Computed values

We ran rev-vdW-DF2 on cubic Rb₂TeBr₆ and found that its formation energy per atom is -1.08 eV/atom.
When inverse spinel MgFe₂O₄ in Imma is calculated with HSEsol (remark: in the model cell's axes, which needn't be the real crystal's), the C11 is 327 GPa, the C12 is 114 GPa, the C13 is 146 GPa, the C33 is 286 GPa, the C44 is 104 GPa and the C66 is 66.4 GPa.
We ran RPBE on Pd2HfIn in Fm-3m and found that its atomic volume is 18.4 Å³/atom.
Measurements on PtSb2 (Pa-3) find a band gap of 0.1 eV (pyrite, indirect, optical absorption). When pyrite-type PtSb₂ is calculated with vdW-DF-cx, the theoretical energy band gap is 0.00 eV.
When monoclinic KLuW₂O₈ is calculated with PBE0 (remark: the highest of several in any direction), the wavenumber of the LO mode at the zone centre is 968 cm^-1.
When Ru2Si3 (Pbcn) is measured, the volume is 13.45 Å³/atom (diffraction). We ran rVV10 on Ru2Si3 in Pbcn and found that its atomic volume is 14.3 Å³/atom.
Experimentally, PrNi (Cmcm) has a = 3.831, b = 10.543, c = 4.369 Å (diffraction, on the paper's own axes). When CrB-type PrNi is calculated with B3LYP, the unit cell dimension a is 3.851 Å, the cell length b is 10.922 Å and the cell length c is 4.438 Å.
Experimentally, PbCl2 (Pnma) has a band gap of 4.86 eV (orthorhombic, 5 K, from n=1 and n=2 excitons, assumed hydrogenic, exciton series). We ran G0W0 and the Bethe-Salpeter equation, for the lowest exciton, which may be dark or indirect on cotunnite (PbCl₂) in Pnma (on the r2SCAN+rVV10 structure) (remark: estimated for the indirect exciton, with the direct one at 5.35 eV) and found that its theoretical optical (excitonic) gap is 5.23 eV.